r2SCAN+rVV10 run on CdSn4Te5 (space group P3m1, trigonal) finished: computed smallest direct gap = 0.72 eV
HSE06, with r2SCAN's spin-orbit correction run on MgZnGe2As4 (space group I-4, tetragonal), wavelength: 670, thickness: 2500, diameter: 30, bias: 5, gap: HSE06, bands: semilocal finished: computed photodiode E_g = 1.15 eV
QSGW with the vertex run on Li2I3 (space group C2/m, monoclinic) finished: quasiparticle band gap from QSGW including vertex corrections = 3.73 eV, vertex-corrected QSGW direct band gap = 4.11 eV
AMSET (on r2SCAN's bands) run on In2Ga2AsP3 (space group C2, monoclinic), wavelength: 670, thickness: 2000, diameter: 20, bias: 3, gap: HSE06, bands: semilocal finished: electron mobility (μ_e) in the PD = 2863.9 cm² V⁻¹ s⁻¹, photodiode hole mobility μ_h = 239.2 cm² V⁻¹ s⁻¹
Boltzmann equation in PET-OMat, on a structure that the potential relaxed and DFT didn't run on Er2VO5 (space group Pnma, orthorhombic), temperature: 300 (remark: without scattering by spins) finished: directionally averaged lattice contribution to the thermal conductivity at room temperature (MLFF + BTE) = 5.26 W/m·K, lattice thermal conductivity (LTC) along the highest-LTC direction, MLFF-based BTE, 300 K = 7.34 W/m·K, phonon thermal conductivity κ_ph in the direction where it is lowest, from the Boltzmann equation with an ML potential at room temperature = 3.39 W/m·K, ratio of largest to smallest principal lattice thermal conductivity at room temperature from the phonon Boltzmann equation with a machine-learnt potential = 2.17, mean lattice contribution to the thermal conductivity at room temperature with all elements monoisotopic (Boltzmann equation, machine-learnt potential) = 5.27 W/m·K, lattice contribution to the a-axis thermal conductivity at room temperature (MLFF + BTE) = 3.39 W/m·K
r²SCAN run on LaCoGe (space group P-62m, hexagonal) finished: computed E_g = 0.00 eV
r²SCAN run on Li3Zn (space group Pm-3m, cubic) finished: magnetic moment per atom = 0.00 μ_B/atom
Boltzmann equation in PET-OMat, on a structure that the potential relaxed and DFT didn't run on CeThO4 (space group R-3m, rhombohedral), temperature: 300 finished: proportion of lattice thermal conductivity due to interband phonon tunnelling at room temperature (Boltzmann transport, machine-learned interatomic potential) = 6.98 %, 4-phonon scattering normalised by total scattering for heat-transporting modes at room temperature (phonon Boltzmann equation, MLFF) = 4.2 %, Λ at κ_cum/κ_L = 0.5 (MLP-based phonon BTE, 300 K) = 13.5 nm, lattice contribution to the a-axis thermal conductivity at room temperature (MLFF + BTE) = 8.04 W/m·K, b-axis lattice thermal conductivity at room temperature (machine-learned interatomic potential, phonon BTE) = 8.04 W/m·K, lattice thermal conductivity along the c axis at room temperature (BTE, MLIP) = 8.21 W/m·K
Meep, on r2SCAN with the gap of HSE06 run on Ba4La4AlTi7O21N3 (space group P1, triclinic), gap: HSE06 finished: mask ΔBF between two pitches = 10.3 nm, dense L/S contrast of the mask = 100 %
HSE run on indium nitride (space group Pm-3n, cubic) finished: computed smallest direct gap = 0.95 eV [experimental value: InN (P63mc): band gap = 0.7 eV (photoluminescence)]
HSE run on Sc2(CN2)3 (space group R-3c) finished: magnetic moment per atom = 0.00 μ_B/atom
r2SCAN+rVV10 run on Y5GeTe4 (space group I4/m, tetragonal) finished: volumetric mass density = 6.03 g cm⁻³, E_hull (compound itself excluded from the hull) = 13 meV per atom, atomisation energy per atom = 5.12 eV atom⁻¹, electronic density of states at the Fermi level N(E_F) = 0.46 per eV per atom
r²SCAN run on PtBe3Al2 (space group R3m, rhombohedral) finished: bulk modulus B_0 = 146 GPa
r²SCAN run on CoCuAl3 (space group P3m1, trigonal), spin-orbit: if heavy finished: lowest principal value of ρ_e-ph at room temperature from r2SCAN with any correction for spin-orbit interaction = 11.45 μΩ·cm, r2SCAN electrical resistivity anisotropy ratio (max/min, including any SOC correction) = 1.12, electrical resistivity due to phonon scattering at 77 K in the Ziman approximation, using r2SCAN with any correction for spin-orbit interaction = 1.00 μΩ·cm, temperature coefficient of the phonon-limited resistivity at room temperature (r2SCAN, with any spin-orbit correction) = 0.412 % per K, electron Drude lifetime τ_D at room temperature from r2SCAN, with spin–orbit correction if any = 33.5 fs, r2SCAN plasma frequency = 3.44 eV
evGW0 run on AgCd2AlS4 (space group I-42m) finished: computed E_g = 2.91 eV
r2SCAN+rVV10 run on LaInBiAs(100) surface (space group P21/m, monoclinic) finished: work function Φ = 3.61 eV